Computed values

Compound & Space group & Functional & V/N [Å3/atom] & measured \\
\hline
PtTeI & P4$_2$/mmc & r2SCAN+rVV10 & 29 & - \\
Ba$_2$CaTi$_3$O$_9$ & Pmm2 & DFT-r2SCAN & 13 & - \\
Sc$_2$TeO$_6$ & P$\bar{3}$1m & DFT-r2SCAN & 11 & - \\
TaTlP$_2$ & I4/mcm & r2SCAN+rVV10 & 25 & - \\
LuTi3H8 & Pm-3m & DFT-r2SCAN & 8 & - \\
ordered PtCd$_{0.5}$Zn$_{0.5}$ & I4/mmm & DFT-r2SCAN & 16 & PtCd0.5Zn0.5 (P4/mmm): volume = 15.22 Å³/atom (diffraction) \\
AgSiAsTe & Pca2$_1$ & DFT-r2SCAN & 26 & - \\
CaBe$_2$Ge$_2$ & P$\bar{3}$m1 & DFT-r2SCAN & 18 & CaBe2Ge2 (P4/nmm): volume = 16.03 Å³/atom (diffraction) \\
ScTiAl$_2$ & I4/mmm & DFT-r2SCAN & 18 & - \\
CuAlBr$_4$ & P$\bar{4}$2c & r2SCAN+rVV10 & 28 & volume = 29.04 Å³/atom (293 K, diffraction) \\
LaIrH$_2$ & Cmcm & DFT-r2SCAN & 14 & - \\
CaLu$_2$BiPo$_2$ & P$\bar{3}$m1 & r2SCAN+rVV10 & 31 & - \\
ordered Ta$_{0.5}$Nb$_{0.5}$NCl & Pmm2 & r2SCAN+rVV10 & 17 & - \\
Au$_3$InSb$_2$ & P$\bar{6}$2m & r2SCAN+rVV10 & 23 & - \\
CaICl$_3$ & Cm & r2SCAN+rVV10 & 31 & - \\
ordered Ta$_{0.5}$Nb$_{0.5}$NI & Pmm2 & r2SCAN+rVV10 & 22 & - \\
Hf10In3Sb3 & P-62m & DFT-r2SCAN & 22 & - \\
Zr$_3$B$_4$C & P6$_3$/mmc & DFT-r2SCAN & 11 & - \\
CdTh$_2$N$_2$ & I4/mmm & DFT-r2SCAN & 22 & - \\
Zr$_2$NS$_2$Cl & P$\bar{3}$m1 & r2SCAN+rVV10 & 20 & - \\
Bi$_2$Se$_3$ & Cm & r2SCAN+rVV10 & 31 & Bi2Se3 (R-3m): volume = 28.38 Å³/atom (diffraction) \\
PbHf$_2$N$_3$ & R$\bar{3}$m & r2SCAN+rVV10 & 15 & - \\
NaCuIn$_2$S$_4$ & I$\bar{4}$2m & DFT-r2SCAN & 24 & - \\
LuAgCdIn & F$\bar{4}$3m & DFT-r2SCAN & 21 & - \\
Li$_4$Mg$_2$ON$_2$ & R3m & r2SCAN+rVV10 & 11 & - \\
Tl5Se2Cl & I4/mcm & r2SCAN+rVV10 & 29 & - \\
ScZnH & P4/mmm & DFT-r2SCAN & 13 & - \\
Hg$_3$ZrTe$_2$Br$_6$ & R$\bar{3}$m & r2SCAN+rVV10 & 34 & - \\
TiO(C2O4) & Imm2 & r2SCAN+D4 & 13 & - \\
LiPt4In4 & R-3m & DFT-r2SCAN & 18 & - \\
RbZnAsO$_4$ & P2$_1$ & DFT-r2SCAN & 16 & - \\
Na$_4$BaO$_3$ & R$\bar{3}$m & r2SCAN+rVV10 & 16 & - \\